First-principles data

Q: What does HSE06 give for neutral Mg$_{i}$ in spinel magnesium indium selenide (simulation box of 28 atoms)?
A: The calculated largest energy gap near the Fermi level is 0.887 eV and the calculated energy gap between occupied and unoccupied states is 0.000 eV.

Task: estimate the DD-PBE0 result for neutral O$_{i}$ in yttrium copper fluoride (YCuF$_{6}$) in R-3, #148 (simulation box of 32 atoms) (remark: doubtful).
Answer: calculated largest energy gap near the Fermi level 4.215 eV

Task: estimate the HSE06 result for Hf substituting for In in delafossite AgInO2 in R-3m (1 in 7).
Answer: calculated largest energy gap near the Fermi level 1.602 eV and calculated energy gap between occupied and unoccupied states 0.000 eV
As measured, undoped AgInO2 (R-3m) has an optical gap of 1.9 eV (optical onset).

Task: estimate the HSE06 result for CGe$_{11}$ in C2, #5.
Answer: calculated largest energy gap near the Fermi level 0.542 eV and calculated energy gap between occupied and unoccupied states 0.542 eV

Task: estimate the r²SCAN result for Ni$_{N}$ in pyrite-type GeN$_{2}$ (1 of 16 replaced).
Answer: calculated largest energy gap near the Fermi level 0.566 eV and calculated energy gap between occupied and unoccupied states 0.566 eV

Q: What does DD-RSH-CAM give for neutral V$_{Cd}$ (site 1 of 4) in magnesium cadmium telluride (MgCd$_{2}$Te$_{3}$) in Cm, #8 (simulation box of 36 atoms) (remark: doubtful: the k-mesh, or the interpolation on it, may be too coarse)?
A: The calculated largest energy gap near the Fermi level is 1.649 eV, the M$_{tot}$ per cell is 2 Bohr magnetons and the maximum local spin moment is 0.311 Bohr magnetons.

Task: estimate the HSE06 result for Te substituting for Se in NiSeO4 in Cmcm (1 in 6).
Answer: calculated largest energy gap near the Fermi level 3.612 eV, calculated energy gap between occupied and unoccupied states 3.612 eV, M$_{tot}$ per cell 12 Bohr magnetons and maximum local spin moment 1.754 Bohr magnetons

Task: estimate the HSE06 result for AgGeInO$_{4}$ in I-4, #82.
Answer: calculated largest energy gap near the Fermi level 2.217 eV and calculated energy gap between occupied and unoccupied states 2.217 eV

Task: estimate the BEEF-vdW result for neutral V$_{Fe}$ in FeGe$_{2}$NaO$_{6}$ in C2/c, #15 (simulation box of 40 atoms) (remark: not the ground state).
Answer: calculated largest energy gap near the Fermi level 0.435 eV and calculated energy gap between occupied and unoccupied states 0.000 eV

Task: estimate the PBEsol result for S$_{N}$ in barium nitride hydride (Ba$_{2}$NH) in P-3m1, #164 (1 of 9 replaced).
Answer: calculated largest energy gap near the Fermi level 1.379 eV and calculated energy gap between occupied and unoccupied states 0.000 eV

Q: What does GW (G₀W₀@r2SCAN) give for Cd$_{Na}$ in sodium barium gallium fluoride (NaBaGaF$_{6}$) in P312, #149 (1 of 6 replaced)?
A: The calculated largest energy gap near the Fermi level is 5.516 eV and the calculated energy gap between occupied and unoccupied states is 3.015 eV.

Task: estimate the HISS result for InAl3As3Sb in Pm.
Answer: calculated largest energy gap near the Fermi level 1.698 eV and calculated energy gap between occupied and unoccupied states 1.698 eV

Task: estimate the sX-LDA result for GeO$_{8}$Zr$_{3}$ in I-42m, #121.
Answer: calculated largest energy gap near the Fermi level 5.598 eV and calculated energy gap between occupied and unoccupied states 5.598 eV

Q: What does r2SCAN+D3(BJ) give for F$_{O}$ (site 3 of 4) in beryllium lanthanum oxide (Be$_{2}$La$_{2}$O$_{5}$) in C2/c, #15 (1 of 20 replaced)?
A: The calculated largest energy gap near the Fermi level is 4.464 eV and the calculated energy gap between occupied and unoccupied states is 0.000 eV.

Task: estimate the DD-RSH-CAM result for a neutral W vacancy in WMoS3Se in Imm2 (24-atom cell).
Answer: calculated largest energy gap near the Fermi level 0.314 eV and calculated energy gap between occupied and unoccupied states 0.314 eV

Q: What does HSEsol give for Ni$_{B}$ in magnesium boron nitride (Mg$_{3}$BN$_{3}$) in P4/mmm, #123 (1 of 4 replaced) (remark: doubtful)?
A: The calculated largest energy gap near the Fermi level is 0.859 eV.

Q: What does optPBE-vdW give for Sn$_{P}$ in BaO$_{8}$P$_{2}$Th in C2/c, #15 (1 of 8 replaced)?
A: The calculated largest energy gap near the Fermi level is 4.026 eV and the calculated energy gap between occupied and unoccupied states is 0.284 eV.

Q: What does HSE06 give for Li$_{Be}$ in beryllium cadmium tin arsenide (BeCdSn$_{2}$As$_{4}$) in I-42m, #121 (1 of 5 replaced)?
A: The calculated largest energy gap near the Fermi level is 0.551 eV and the calculated energy gap between occupied and unoccupied states is 0.000 eV.

Q: What does r2SCAN+SOC give for hexagonal gallium(III) phosphide?
A: The calculated largest energy gap near the Fermi level is 1.714 eV and the calculated energy gap between occupied and unoccupied states is 1.714 eV.
Measurements on GaP (wurtzite, P63mc) find a band gap of 2.13 eV (nanostructure, 4 K).

Task: estimate the PBEsol result for a sheet of Mg2SeI2.
Answer: calculated largest energy gap near the Fermi level 2.587 eV and calculated energy gap between occupied and unoccupied states 2.587 eV

Task: estimate the PBEsol result for Re$_{P}$ in CuN$_{2}$P in I-42d, #122 (1 of 10 replaced) (remark: doubtful).
Answer: calculated largest energy gap near the Fermi level 0.845 eV

Task: estimate the HSE06 result for Al$_{Ge}$ in GeLa$_{2}$MoO$_{8}$ in I-4, #82 (1 of 5 replaced).
Answer: calculated largest energy gap near the Fermi level 2.793 eV, calculated energy gap between occupied and unoccupied states 0.639 eV, M$_{tot}$ per cell 1 Bohr magnetons and maximum local spin moment 0.220 Bohr magnetons

Q: What does HSE06 give for a neutral H interstitial in CdO in P63mc (32-atom cell)?
A: The calculated largest energy gap near the Fermi level is 0.813 eV and the calculated energy gap between occupied and unoccupied states is 0.000 eV.
In the lab, undoped CdO (Fm-3m) shows an optical gap of 2.3 eV (direct).

Q: What does GW (G₀W₀@r2SCAN) give for neutral Vac$_{V}$ in tantalum vanadium oxide (Ta$_{2}$VO$_{6}$) in C2/m, #12 (simulation box of 36 atoms) (remark: doubtful)?
A: The calculated largest energy gap near the Fermi level is 2.291 eV.

Q: What does LDA give for Cd$_{Ag}$ (3-fold site) in Ag$_{2}$AsO$_{6}$V in P-1, #2 (1 of 8 replaced)?
A: The calculated largest energy gap near the Fermi level is 1.148 eV and the calculated energy gap between occupied and unoccupied states is 0.000 eV.

Q: What does HSE03 give for Br$_{Te}$ (site 4 of 4) in ordered In$_{0.625}$Ga$_{0.375}$Te$_{0.5}$Se$_{0.5}$ in Pm, #6 (1 of 8 replaced) (remark: doubtful)?
A: The calculated largest energy gap near the Fermi level is 0.538 eV, the M$_{tot}$ per cell is 0.000 Bohr magnetons and the maximum local spin moment is 0.000 Bohr magnetons.

Q: What does r²SCAN give for a neutral S vacancy (site 2 of 3) in MnGa2S3Te in P1 (35-atom cell)?
A: The calculated largest energy gap near the Fermi level is 1.581 eV and the calculated energy gap between occupied and unoccupied states is 1.581 eV.

Q: What does AM05 give for PSbSnZn in Cc, #9?
A: The calculated largest energy gap near the Fermi level is 0.224 eV and the calculated energy gap between occupied and unoccupied states is 0.224 eV.

Task: estimate the r2SCAN0 result for magnesium metavanadate (MgV$_{2}$O$_{6}$) in C2/m, #12.
Answer: calculated largest energy gap near the Fermi level 5.204 eV and calculated energy gap between occupied and unoccupied states 5.204 eV

Q: What does LDA give for neutral Cd$_{i}$ in ordered Cd$_{0.25}$Zn$_{0.75}$O in P2$_{1}$, #4 (simulation box of 32 atoms)?
A: The calculated largest energy gap near the Fermi level is 0.314 eV and the calculated energy gap between occupied and unoccupied states is 0.314 eV.
In the lab, Cd0.25Zn0.75O (alloy, P63mc) shows a band gap of 2.46 eV (film, near-band-edge luminescence).

Task: estimate the rev-vdW-DF2 result for O$_{10}$Te$_{2}$V$_{2}$Zn in P-1, #2.
Answer: calculated largest energy gap near the Fermi level 1.919 eV and calculated energy gap between occupied and unoccupied states 1.919 eV

Q: What does HSE03 give for KIn5S8 in C2/m?
A: The calculated largest energy gap near the Fermi level is 2.222 eV and the calculated energy gap between occupied and unoccupied states is 2.222 eV.